DFT results

When AlB2-type CrB$_2$ is calculated with PBE, the formation enthalpy is -0.35 eV/atom. Measurements on it find a formation enthalpy of -119 kJ/mol, or -0.412 eV per atom (at 298 K, by solute-solvent drop calorimetry).
We ran rev-vdW-DF2 on scheelite-type CaMoO$_4$ (I4$_1$/a) and found that its bulk modulus B is 81 GPa. Measurements on it find a bulk modulus of 81 GPa (powellite, single crystal, 298 K, adiabatic).